Formula, Space group, Case, Functional, Remark, Result, expt.
WMo6, R-3m, -, PET-OMat-S (machine-learned potential), -, lowest optical phonon at the zone centre (negative if imaginary) 145.4 cm⁻¹, -
K3BAsP, "Cc, No. 9", -, PBEsol, -, mean electronic relative permittivity 4.662; long-wavelength refractive index (mean over directions) 2.159, -
Nb6TaZn, "I4/mmm, No. 139", -, HSE06, -, computed band gap 0.00 eV, -
Mg3BN3, P4/mmm, at 4 GPa, r2SCAN, -, change in volume -2.919 %, -
CdAlAsS, "R3m, No. 160", in the unit cell of CdGaAsS, HSE06, -, computed smallest direct gap 2.082 eV, -
Na2SrI4, "C2/m, No. 12", -, r2SCAN, -, computed band gap 4.19 eV, -
tetradymite-type Sb2SeTe2, R-3m, +2.25% shear strain between [1-100] and [0001], LDA, without LO-TO splitting, highest zone-center phonon frequency 181 cm-1, "unstrained Sb2SeTe2 (rhombohedral tetradymite-type, R-3m): highest zone-centre phonon = 168 cm⁻¹ (300 K, polarised micro-Raman)"
MgCdZn3Te5, "R3m, No. 160", -, PBEsol, -, formation energy -0.46 eV/atom, -
LiY2AuO2Te2, P-4m2, "+2.4% uniaxial strain along [100], other dimensions held", r2SCAN, -, "energy relative to the unstrained cell 4.940 meV/atom; uniaxial stress, positive in tension 3.253 GPa", -
NbPt2, "Immm, No. 71", ε_biax = -0.8% in the (001) plane, SOGGA11, without LO-TO splitting, highest zone-center phonon frequency 190 cm-1, -
Mg2HgGe, "Fm-3m, No. 225", -, r2SCAN, -, lowest optical phonon at the zone centre (negative if imaginary) 74.52 cm⁻¹, -
Fe3PbSb2, "P-6m2, No. 187", -, r²SCAN+rVV10, -, volume 19.4 Å³/atom, -
ScHfCu4, "P4/mmm, No. 123", -, SOGGA, -, density of states within about 0.2 eV of the Fermi level 0.429 states/eV per atom, -
L12 VPt3, -, uniaxial strain ∥ [111]: +1%, HSE06, -, lowest optical phonon at the zone centre (negative if imaginary) 118.8 cm⁻¹, -
Ta2MoN3, R32, -, r2SCAN, -, density 13.12 g/cm³; mean distance to the nearest neighbour 2.201 Å; lattice constant a 5.058 Å; lattice constant c 8.567 Å; mean distance from Mo to its 6 nearest neighbours 2.218 Å; mean distance from Ta to its 6 nearest neighbours 2.205 Å, -
RbBrF2, "R-3m, No. 166", "-2.25% biaxial strain parallel to (0001), zero out-of-plane strain", SevenNet-l3i5 (machine-learned potential), doubtful: it relaxed to a cell whose proportions differ from the given one's by over 8%, "energy relative to the unstrained cell 3.469 meV/atom; mean in-plane stress, positive in tension -0.983 GPa", -